Compound, Symmetry, System, Method, Remark, Magnetic moment [μB/atom], experiment
CaMn2As2, P-3m1, -, PBE, -, 0.00, -
FeB-type MnB, No. 62, under 4.5 GPa pressure, PBEsol, -, 0.87, "MnB (Pnma) at ambient pressure: saturation moment per atom 0.92 μB (10 K, vibrating sample magnetometry)"
Bh CoPt, P-6m2, at 2 GPa, LDA, -, 1.08, CoPt (P4/mmm) at ambient pressure: net moment 1.2 μB/atom
Ca2Cr2O5, Pbam, +1% biaxial strain in the (001) plane, HSE06, not the ground state, 0.67, -
CrSBr, No. 59, +0.8% uniaxial deformation along [001], rSCAN, -, 1.00, "unstrained CrSBr (orthorhombic layered van der Waals, Pmmn): saturation moment per atom 0.9167 μB (single crystal, in a saturating field, magnetization)"
NbFe6Pb6, No. 191, -, PBEsol, -, 1.14, -
Mg4VN4, No. 215, FM ordering, LDA, -, 0.11, -
Mn3NiN, No. 115, -, PBE, -, 0.00, -
κ-Fe3AlC, No. 221, +1.5% uniaxial deformation along [001], LDA (VWN), -, 0.30, -
Ge2VBiS5, P3m1, -, rVV10, -, 0.22, -
Co4B6O13, No. 217, -, PBE+U, -, 0.00, -
ScBi2FeO6, No. 146, -, PBE+U, -, 0.50, -